* IrTiSi in Pnma, [010] axis strained uniaxially by +2.4%: PBEsol mean atomic volume 14.4 Å3/atom
* TaBiPb<sub>2</sub>O<sub>6</sub> in P4/mmm: PBE mean atomic volume 15.7 Å3/atom
* Cu₂SeSO₈ in Amm2, orthorhombic: PET-OMat-S+D3(BJ) (machine-learned potential) mean atomic volume 11.6 Å3/atom
* Ti in P6/mmm: MEAM (force field) mean atomic volume 17.7 Å3/atom; vs experiment: Ti (P63/mmc): volume 17.66 Å³/atom (diffraction)
* TiZr<sub>2</sub>HfO<sub>8</sub> in P2, P2 site ordering, fraction of unlike pairs = 25%: SevenNet-0+D3(BJ) (machine-learned potential) mean atomic volume 13.8 Å3/atom
* NiAuMg2 in P4/mmm, -0.5% biaxial strain in the (110) plane: PBE mean atomic volume 16.2 Å3/atom
* GaInCu<sub>2</sub>O<sub>4</sub> in P2/m, [100] axis strained uniaxially by -1%: revPBE+D3(BJ) mean atomic volume 12.5 Å3/atom
* GaInPSb in P3m1, under biaxial strain of +1% in the (0001) plane: PET-MAD-S 1.6 (machine-learned potential) mean atomic volume 27.8 Å3/atom
* Hg<sub>6</sub>SeTe<sub>5</sub> in Cm: Stillinger-Weber (force field) mean atomic volume 32.7 Å3/atom
* Ta5NbV2C8 in P2/m, +1% uniaxial strain along [100]: PET-MAD-S 1.6 (machine-learned potential) mean atomic volume 10.7 Å3/atom
* InSc<sub>2</sub>Y<sub>2</sub>N<sub>5</sub> in R3m, [0001] axis strained uniaxially by -0.75%: PET-OMAD-S (machine-learned potential) mean atomic volume 12.6 Å3/atom
* hexagonal BN, [11-20] axis strained uniaxially by -1%: GFN1-xTB (tight binding) mean atomic volume 9.1 Å3/atom; vs experiment: unstrained BN (P63/mmc): volume 9.04 Å³/atom (diffraction)